According to MACE-MPA-0 (machine-learned potential), Ge5C (I-4m2) has a mean atomic volume of 19 Å3/atom.

At the HSE03 level, BaMnSn2 (I4/mmm) shows a largest atomic spin magnetic moment of 4.122 μB.

According to PBEsol, Zr2CTl MAX phase has a mean atomic volume of 18 Å3/atom.

According to PBEsol, 4H-SiC (P63mc) (at 6 GPa) has a unit-cell parameter a of 3.052 angstrom, a lattice parameter c of 9.989 angstrom, a density of 3.306 g/cm3, a mean NN distance of 1.869 angstrom, a shortest C–neighbor distance in the first coordination shell of 1.867 angstrom and a longest C bond length in the first coordination shell of 1.878 angstrom. Measurements on SiC (4H, P63mc) at ambient pressure find a = 3.073, c = 10.05 Å and a density of 3.2 g/cm³.

At the MACE-MPA-0 (machine-learned potential) level, LuCN (C2/m) (remark: doubtful: it relaxed to a cell whose proportions differ from the given one's by over 8%) shows a ΔH_f of -0.7 eV atom⁻¹.

According to PET-OMat-S+D3(BJ) (machine-learned potential), CsSnF3 (Pm-3m) has a mean atomic volume of 22 Å3/atom. When CsSnF3 (P21/c) is measured, the volume is 22.72 Å³/atom (296 K, diffraction).

According to PBEsol, KLaCrO3 (Imm2) (remark: not the ground state) has a calculated band gap E_g of 0.0 eV.

According to SevenNet-0 (machine-learned potential), NiCuAl2 (P4/mmm) (remark: doubtful: it relaxed to a cell whose proportions differ from the given one's by over 8%; without LO-TO splitting) has a highest-frequency Γ mode without LO–TO splitting of 304 cm-1.

According to HSEsol, CaPbTi2O5Se (Amm2) has a calculated smallest direct gap of 2.092 eV.

At the PBEsol level, CoTiCu2 (Pmmm) shows a magnetic moment per atom of 0.1 Bohr magnetons per atom.

According to PBE0@PBE, Cs2YAuCl6 (Fm-3m) has a calculated band gap E_g of 4.2 eV.

According to PBEsol, Ca2NH (P-3m1) (-1% uniaxial strain along [0001]) has a strain-induced change in total energy of 0.640 meV per atom and a uniaxial stress (+ tensile, − compressive) of -1.108 GPa.

At the HSE06@PBE level, CsRbPb2Sn2O7 (P3) shows a calculated band gap E_g of 3.9 eV.

According to PET-OMat-S+D3(BJ) (machine-learned potential), HfNiSi (F-43m) (at 16 GPa) has a mean atomic volume of 14 Å3/atom.

At the PBE level, CsTlCl3 (Fm-3m) (-2% uniaxial strain along [111]) shows a m_e* of 0.32 mₑ.

At the r2SCAN level, AgCuPdSn (Pm) shows an electronic density of states near the Fermi level (within about 0.2 eV) of 0.341 states/eV per atom.

At the PBE level, Ba3PbF8 (Pm-3m) shows a mean atomic volume of 20 Å3/atom.

At the PBEsol level, YTaPt2 (Amm2) shows a unit-cell parameter a of 4.321 angstrom, a unit-cell edge length b of 3.365 angstrom, a lattice parameter c of 10.31 angstrom, a density of 14.62 g/cm3 and a mean NN distance of 2.751 angstrom.

According to GLLB-SC, FeTeSe (Pmn21) (+1% biaxial strain in the (001) plane) has a calculated smallest direct gap of 1.040 eV.

According to MACE-MPA-0 (machine-learned potential), Sr2RuHfO6 (I4/m) has a lowest zone-centre optic mode frequency (negative when imaginary) of -36.32 cm-1.

According to PBEsol, Li2TaNbO6 (Fm-3m) (at 5 GPa) has a calculated band gap E_g of 2.0 eV.

At the PBEsol level, Be3ZnO4 (I-42m) shows a mean atomic volume of 8 Å3/atom.

According to LDA, HfMoSe4 (P2/m) (on the lattice of HfVSe4) has a magnetic moment per atom of 0.0 Bohr magnetons per atom.

According to PBE0@PBE, GaB2N2As (Cm) has a calculated band gap E_g of 1.6 eV.

At the GW (G0W0 from PBEsol) level, ScGaN2 (P3m1) shows a calculated smallest direct gap of 3.027 eV.

At the PBEsol level, hcp Hf (P63/mmc) (-0.75% biaxial strain in the (10-10) plane) shows an electronic density of states near the Fermi level (within about 0.2 eV) of 0.787 states/eV per atom, a mean Fermi speed of 3.966 10⁵ m/s, a strain-induced change in total energy of 1.957 meV per atom and an average in-plane normal stress (+ tensile, − compressive) of -1.771 GPa.

According to PBE+D4, BiSbS3 (Cc) has a hole effective mass (harmonic mean over directions) of 0.657 mₑ.

At the WC level, a two-dimensional crystal of TiSn2S3Se3 (-0.5% uniaxial strain along a shortest lattice vector) (remark: doubtful) shows a work function of 5.9 eV.

At the PBEsol level, Lu2ZnS4 (Fd-3m) shows a m_e* of 0.21 mₑ.

At the PET-MAD-S 1.6 (machine-learned potential) level, Hf3Ge3N8 (R3) (remark: without LO-TO splitting) shows a highest-frequency Γ mode without LO–TO splitting of 836 cm-1.

At the r2SCAN level, Zn4SnSiO8 (I-4) (-1.5% biaxial strain in the (110) plane) shows a lowest zone-centre optic mode frequency (negative when imaginary) of 76.40 cm-1.

According to r2SCAN, Sr2HfPbO6 (Fm-3m) has a m_e* of 0.34 mₑ.